r2SCAN+D3(BJ) gives Pb on the Cu site (Pb<sub>Cu</sub>) in CuAu-ordered AlCuSe<sub>2</sub> (1 of 8 replaced) a lattice constant a of 3.903 Å, a lattice constant c of 6.194 Å, a mean distance from the doped site to its 8 nearest neighbours of 3.162 Å and a change in volume per atom of 11.38 %. DFT-r2SCAN predicts that Sn on the Ge site (Sn<sub>Ge</sub>) in GeO<sub>8</sub>Zr<sub>3</sub> (No. 121) (1 of 4 replaced) has a lattice constant a of 5.038 Å, a lattice constant c of 10.50 Å, a mean distance from the doped site to its 4 nearest neighbours of 1.950 Å and a change in volume per atom of 1.024 %. DFT-r2SCAN predicts that Sb on the Si site (Sb<sub>Si</sub>) (site 4 of 5) in C<sub>6</sub>MoSi<sub>5</sub> (No. 156) (1 of 20 replaced) has a lattice constant a of 3.104 Å, a lattice constant c of 15.74 Å, a mean distance from the doped site to its 4 nearest neighbours of 2.057 Å and a change in volume per atom of 1.790 %. DFT-r2SCAN predicts that Mo on the Cr site (Mo<sub>Cr</sub>) in CrRh<sub>2</sub>Sb (No. 139) (1 of 8 replaced) has a lattice constant a of 4.088 Å, a lattice constant c of 7.336 Å, a mean distance from the doped site to its 12 nearest neighbours of 2.802 Å and a change in volume per atom of 0.521 %. DFT-r2SCAN gives Au substituting for Zn (site 2 of 2) in CdZn2S3 (P63mc) (1 in 16) a lattice constant a of 3.907 Å, a lattice constant c of 19.54 Å, a mean distance from the doped site to its 4 nearest neighbours of 2.481 Å and a change in volume per atom of 0.526 %. DFT-r2SCAN gives As on the P site (As<sub>P</sub>) in C<sub>3</sub>N<sub>3</sub>P<sub>2</sub>Ti<sub>8</sub> (No. 164) (doped with 12.5% arsenic) a lattice constant a of 3.096 Å, a lattice constant c of 21.33 Å, a mean distance from the doped site to its 6 nearest neighbours of 2.540 Å and a change in volume per atom of 0.365 %. DFT-PBEsol gives CeN<sub>2</sub>Sr (No. 166) a lattice constant a of 3.616 Å and a lattice constant c of 17.76 Å. As measured, it has a = 3.622, c = 17.958 Å (diffraction). DFT-r2SCAN predicts that Ga<sub>2</sub>GePd<sub>8</sub> (No. 71) has a lattice constant a of 4.093 Å, a lattice constant b of 7.044 Å, a lattice constant c of 11.46 Å, a density of 10.69 g/cm³, a mean distance to the nearest neighbour of 2.573 Å and a shortest distance between two atoms of 2.548 Å. DFT-r2SCAN gives Si on the Al site (Si<sub>Al</sub>) (site 2 of 3) in Al<sub>3</sub>AsGa<sub>5</sub>Sb<sub>7</sub> (No. 25) (1 of 6 replaced) a lattice constant a of 4.329 Å, a lattice constant b of 8.743 Å, a lattice constant c of 11.98 Å, a mean distance from the doped site to its 4 nearest neighbours of 2.625 Å and a change in volume per atom of 0.302 %. DFT-r2SCAN predicts that Sn on the Al site (Sn<sub>Al</sub>) (site 2 of 6) in Al<sub>6</sub>As<sub>3</sub>PSb<sub>2</sub> (No. 6) (doped with 16.7% tin) has a lattice constant a of 7.091 Å, a lattice constant b of 4.171 Å, a lattice constant c of 10.40 Å, a mean distance from the doped site to its 4 nearest neighbours of 2.710 Å and a change in volume per atom of 4.499 %. DFT-PBEsol gives a thin (001)-oriented layer of In<sub>2</sub>PdZr (thickness t ≈ 10 Å (ordered-cell indices)) a lattice constant a of 4.401 Å, a lattice constant b of 10.38 Å, a mean distance to the nearest neighbour of 2.763 Å and a height between the outermost atoms of 9.737 Å. DFT-r2SCAN predicts that MgZnO2 (I41/amd) has a lattice constant a of 4.228 Å, a lattice constant c of 8.517 Å, a density of 5.309 g/cm³, a mean distance to the nearest neighbour of 2.096 Å and a shortest distance between two atoms of 2.090 Å.